Calculated properties

tetragonal Cd2 Ru1 Ti3 (space group P4/mmm) by DFT (PBEsol) (remark: without LO-TO splitting) → maximum zone-center phonon frequency (no LO-TO splitting) 289 cm^-1
cubic Cu3 Li1 (space group Pm$\bar{3}$m), shear strain of +2.4% between the [110] and [001] directions by SevenNet-0 (machine-learned potential) (remark: without LO-TO splitting) → maximum zone-center phonon frequency (no LO-TO splitting) 449 cm^-1
orthorhombic Al2 Pd1 Y1 (space group Cmcm) by DFT (PBEsol) (remark: without LO-TO splitting) → maximum zone-center phonon frequency (no LO-TO splitting) 345 cm^-1
cubic Cd1 Sr4 (space group Pm$\bar{3}$m) by DFT (PBEsol) (remark: without LO-TO splitting) → maximum zone-center phonon frequency (no LO-TO splitting) 149 cm^-1
rhombohedral Ag3 Br6 Lu1 (space group R3), at the lattice parameters of Na$_3$LuBr$_6$ by DFT (PBEsol) (remark: without LO-TO splitting) → maximum zone-center phonon frequency (no LO-TO splitting) 161 cm^-1
rhombohedral nickel metasilicate (space group R$\bar{3}$) by DFT (PBEsol) (remark: without LO-TO splitting) → maximum zone-center phonon frequency (no LO-TO splitting) 752 cm^-1
tetragonal Hf1 N1 Ta2 (space group P4/nmm), under an applied pressure of 6 GPa by DFT (r2SCAN) (remark: without LO-TO splitting) → maximum zone-center phonon frequency (no LO-TO splitting) 576 cm^-1
Ga5PAs4 (space group Imm2) by GFN1-xTB (tight binding) (remark: without LO-TO splitting) → maximum zone-center phonon frequency (no LO-TO splitting) 312 cm^-1
trigonal Al5 As1 In1 Sb5 (space group P3m1), under an applied pressure of 6 GPa by PET-OMat-S+D3(BJ) (machine-learned potential) (remark: without LO-TO splitting) → maximum zone-center phonon frequency (no LO-TO splitting) 397 cm^-1
cubic In2 N1 Zn6 (space group Fm$\bar{3}$m) by PET-OMat-S (machine-learned potential) (remark: without LO-TO splitting) → maximum zone-center phonon frequency (no LO-TO splitting) 201 cm^-1
rock-salt gallium nitride by GFN1-xTB (tight binding) (remark: without LO-TO splitting) → maximum zone-center phonon frequency (no LO-TO splitting) 106 cm^-1; vs experiment: GaN (F-43m): highest zone-centre phonon 552 cm⁻¹
Y2Zn2AsSbO2 (space group P4mm) by DFT (PBEsol) (remark: without LO-TO splitting) → maximum zone-center phonon frequency (no LO-TO splitting) 482 cm^-1
triclinic Al1 Ga1 Se3 Te1 Zn1 (space group P1) by PET-OMAD-S (machine-learned potential) (remark: without LO-TO splitting) → maximum zone-center phonon frequency (no LO-TO splitting) 353 cm^-1
orthorhombic Ga5 In1 Sb6 (space group Pmm2) by PET-OMat-S (machine-learned potential) (remark: without LO-TO splitting) → maximum zone-center phonon frequency (no LO-TO splitting) 207 cm^-1
trigonal Al2 La1 Si1 Sn1 (space group P3m1) by hybrid DFT (HSE06) (remark: without LO-TO splitting) → maximum zone-center phonon frequency (no LO-TO splitting) 355 cm^-1
orthorhombic B4 Nb3 (space group Immm) by DFT (PBEsol) (remark: without LO-TO splitting) → maximum zone-center phonon frequency (no LO-TO splitting) 759 cm^-1
cubic manganese aluminum (space group Pm$\bar{3}$m), (110) in-plane biaxial strain of +1.6% by DFT (r2SCAN) (remark: without LO-TO splitting) → maximum zone-center phonon frequency (no LO-TO splitting) 310 cm^-1
tetragonal Ag1 Cd1 O4 P1 (space group I$\bar{4}$) by MACE-MPA-0 (machine-learned potential) (remark: without LO-TO splitting) → maximum zone-center phonon frequency (no LO-TO splitting) 938 cm^-1
tetragonal Ge2 Ti2 V1 Zr1 (space group P$\bar{4}$m2), (001) in-plane biaxial strain of -1.5% by HSEsol (remark: without LO-TO splitting) → maximum zone-center phonon frequency (no LO-TO splitting) 363 cm^-1
MoCo2B2 (space group I4/mmm) by PET-OMat-S (machine-learned potential) (remark: without LO-TO splitting) → maximum zone-center phonon frequency (no LO-TO splitting) 696 cm^-1
tetragonal Pt2 Sc1 Sr1 Zn1 (space group I$\bar{4}$m2) by DFT (PBEsol) (remark: without LO-TO splitting) → maximum zone-center phonon frequency (no LO-TO splitting) 255 cm^-1
orthorhombic Cd3 S2 Se1 (space group Immm), under an applied pressure of 1 GPa by CHGNet 0.3.0 (machine-learned potential) (remark: without LO-TO splitting) → maximum zone-center phonon frequency (no LO-TO splitting) 182 cm^-1
rhombohedral B1 Ba2 H1 N2 (space group R$\bar{3}$m) by DFT (PBEsol) (remark: without LO-TO splitting) → maximum zone-center phonon frequency (no LO-TO splitting) 1726 cm^-1
MoPt2-type VPt$_2$, (001) in-plane biaxial strain of +1% by DFT (r2SCAN) (remark: without LO-TO splitting) → maximum zone-center phonon frequency (no LO-TO splitting) 218 cm^-1
monoclinic gallium(III) sulfide (space group Cc), (001) in-plane biaxial strain of +1.2% by DFT (r2SCAN) (remark: without LO-TO splitting) → maximum zone-center phonon frequency (no LO-TO splitting) 403 cm^-1; vs experiment: unstrained Ga2S3 (Cc): highest zone-centre phonon 411 cm⁻¹ (powder, infrared spectroscopy)
MgHg3S3Se (space group R3m) by DFT (r2SCAN) (remark: without LO-TO splitting) → maximum zone-center phonon frequency (no LO-TO splitting) 346 cm^-1
tetragonal Ca1 Cl2 I2 Rb2 (space group I4/mmm), (001) in-plane biaxial strain of -1% by DFT (r2SCAN) (remark: without LO-TO splitting) → maximum zone-center phonon frequency (no LO-TO splitting) 297 cm^-1
In3AlSb3As (space group Cm), -0.5% uniaxial strain along [100] by DFT (r2SCAN) (remark: without LO-TO splitting) → maximum zone-center phonon frequency (no LO-TO splitting) 321 cm^-1
orthorhombic Ba2 Ge5 Pd2 Si1 (space group Amm2), shear strain of +2.4% between the [010] and [100] directions by SevenNet-0 (machine-learned potential) (remark: without LO-TO splitting) → maximum zone-center phonon frequency (no LO-TO splitting) 296 cm^-1
BaAg3Ga (space group I4mm) by DFT (r2SCAN) (remark: without LO-TO splitting) → maximum zone-center phonon frequency (no LO-TO splitting) 171 cm^-1
RhCu2In (space group P4/mmm) by DFT (r2SCAN) (remark: without LO-TO splitting) → maximum zone-center phonon frequency (no LO-TO splitting) 225 cm^-1
trigonal Al3 Rh2 (space group P$\bar{3}$m1) by hybrid DFT (HSE06) (remark: without LO-TO splitting) → maximum zone-center phonon frequency (no LO-TO splitting) 348 cm^-1